HSE predicts that HfSeTe (space group I-4m2, tetragonal) has a theoretical widest gap near the Fermi level of 0.293 eV and a theoretical gap between filled and empty levels of 0.293 eV.
Experimentally, undoped LuVO4 (I41/amd) has a band gap of 3.79 eV (normal-incidence reflectance maximum). r²SCAN+D3(BJ) predicts that Se incorporated on the O sublattice in scheelite-type LuVO4 (space group I4_1/a, tetragonal) (3.12% Se) has a theoretical widest gap near the Fermi level of 1.456 eV and a theoretical gap between filled and empty levels of 1.456 eV.
In experiments on undoped Cu2WO4 (P1), the band gap is 1.97 eV (powder, diffuse reflectance). GW (G0W0 from r²SCAN) predicts that Ca incorporated on the Cu sublattice (site 1 of 5) in Cu2WO4 (space group P-1, triclinic) (1 in 8) has a theoretical widest gap near the Fermi level of 1.054 eV and a theoretical gap between filled and empty levels of 0.862 eV.
HSE12 gives a neutral Te vacancy defect in CuHg2GaTe4 (space group I-4, tetragonal) (32-atom cell) a theoretical widest gap near the Fermi level of 1.301 eV and a theoretical gap between filled and empty levels of 1.301 eV.
HSE gives S incorporated on the O sublattice in 3R-CuInO2 (3.12% S) a theoretical widest gap near the Fermi level of 1.711 eV and a theoretical gap between filled and empty levels of 1.711 eV.
r²SCAN gives a neutral interstitial H atom in ordered Cd0.5Hg0.5S0.25Te0.75 (space group Pmm2, orthorhombic) (32-atom cell) a theoretical widest gap near the Fermi level of 0.280 eV and a theoretical gap between filled and empty levels of 0.000 eV.
evGW0@PBEsol gives Br incorporated on the Cl sublattice in CdC4N2H4Cl2 (space group C2/m, monoclinic) (1 in 4) a theoretical widest gap near the Fermi level of 5.270 eV and a theoretical gap between filled and empty levels of 5.270 eV.
DD-RSH-CAM gives Mg2TaN3 (space group C2/m) a theoretical widest gap near the Fermi level of 2.450 eV and a theoretical gap between filled and empty levels of 2.450 eV.
HISS gives Mo incorporated on the Nb sublattice in NbOI3 (space group C2, monoclinic) (1 in 6) a theoretical widest gap near the Fermi level of 1.748 eV, a theoretical gap between filled and empty levels of 1.748 eV and a net spin moment of the cell of 1 μB.
LDA predicts that ordered InTe0.125S0.375Se0.5 (space group Pm, monoclinic) has a theoretical widest gap near the Fermi level of 0.366 eV and a theoretical gap between filled and empty levels of 0.366 eV.
HSE gives Ca2BeN2 (space group I4/mmm, tetragonal) a theoretical widest gap near the Fermi level of 2.006 eV and a theoretical gap between filled and empty levels of 2.006 eV.
DD-r²SCANH predicts that Y incorporated on the Ba sublattice (8-fold site) in Ba2Sc2O5 (space group P4/mmm, tetragonal) (1 in 8) has a theoretical widest gap near the Fermi level of 2.935 eV and a theoretical gap between filled and empty levels of 0.000 eV.
HSE gives In2AlAs2Sb (space group P1) a theoretical widest gap near the Fermi level of 0.661 eV and a theoretical gap between filled and empty levels of 0.661 eV.
HSE predicts that HfSn2GeO8 (space group Immm, orthorhombic) has a theoretical widest gap near the Fermi level of 3.299 eV and a theoretical gap between filled and empty levels of 3.299 eV.
HSE predicts that a neutral interstitial Cu atom in Na2CdSiSe4 (space group I-42m, tetragonal) (32-atom cell) (remark: doubtful: a missing or small moment may come from starting with too little spin, or none) has a theoretical widest gap near the Fermi level of 2.108 eV and a theoretical gap between filled and empty levels of 0.000 eV.
DD-PBE0 gives perovskite YGaO3 (space group Pnma) a theoretical widest gap near the Fermi level of 6.432 eV and a theoretical gap between filled and empty levels of 6.432 eV.